When zinc metasilicate (R3m) is calculated with SevenNet-l3i5+D3(BJ) (machine-learned potential) (remark: without LO-TO splitting), the highest zone-center phonon is 693 cm-1. When GeSi7 (Cmm2) (at 1.5 GPa) is calculated with GFN1-xTB (tight binding) (remark: without LO-TO splitting), the highest zone-center phonon is 478 cm-1. When AlGaInN3 (Cm) is calculated with DFT-PBE (remark: without LO-TO splitting), the highest zone-center phonon is 714 cm-1. We ran DFT-PBE on strontium magnesium niobate (P-3m1) (constrained to the Ba3MgNb2O9 lattice) (remark: without LO-TO splitting) and found that its highest zone-center phonon is 764 cm-1. We ran DFT-r2SCAN on B4 magnesia (uniaxial strain ∥ [0001]: +0.8%) (remark: without LO-TO splitting) and found that its highest zone-center phonon is 540 cm-1. Measurements on unstrained MgO (rocksalt, Fm-3m) find a highest zone-centre phonon of 396.5 cm⁻¹ (single crystal, 295 K, infrared reflectance). When c-zirconium dioxide is calculated with DFT-r2SCAN (remark: without LO-TO splitting), the highest zone-center phonon is 574 cm-1. Experiment gives ZrO2 (monoclinic, P21/c) a highest zone-centre phonon of 757 cm⁻¹ (highest Raman-active mode, Raman spectroscopy). We ran DFT-r2SCAN on MoTiN2 (Pmm2) (remark: without LO-TO splitting) and found that its highest zone-center phonon is 626 cm-1. We ran SevenNet-0 (machine-learned potential) on CdPb3S4 (Pmmm) (remark: without LO-TO splitting) and found that its highest zone-center phonon is 252 cm-1. When ZrHfCd2O6 (P4/mmm) is calculated with SevenNet-0 (machine-learned potential) (remark: without LO-TO splitting), the highest zone-center phonon is 818 cm-1. We ran SevenNet-l3i5 (machine-learned potential) on Ti2Sc3N3O4 (I-4m2) (remark: without LO-TO splitting) and found that its highest zone-center phonon is 832 cm-1. When SBN50 (P2/m) is calculated with MACE-MPA-0+D3(BJ) (machine-learned potential) (remark: without LO-TO splitting), the highest zone-center phonon is 735 cm-1. When Be2CaAs2 (P-3m1) (uniaxial strain ∥ [0001]: -2%) is calculated with PET-OMAD-S+D3(BJ) (machine-learned potential) (remark: without LO-TO splitting), the highest zone-center phonon is 498 cm-1. We ran EAM (force field) on Ni2PdCo2 (R-3m) (remark: without LO-TO splitting) and found that its highest zone-center phonon is 299 cm-1. When rutile titania ((001)-plane biaxial strain: -0.5%) is calculated with Buckingham (force field) (remark: without LO-TO splitting), the highest zone-center phonon is 885 cm-1. As measured, unstrained TiO2 (rutile, P42/mnm) has a highest zone-centre phonon of 826 cm⁻¹ (Raman-active B2g mode). When gallium antimonide (uniaxial strain ∥ [111]: +3%) is calculated with TPSS (remark: without LO-TO splitting), the highest zone-center phonon is 209 cm-1. In experiments on unstrained GaSb (zinc blende, F-43m), the highest zone-centre phonon is 225.6 cm⁻¹ (Raman scattering). We ran PET-OMAD-S (machine-learned potential) on a two-dimensional crystal of Sb2Se2Te (biaxial in-plane strain ε = +1.5%) (remark: without LO-TO splitting) and found that its highest zone-center phonon is 190 cm-1.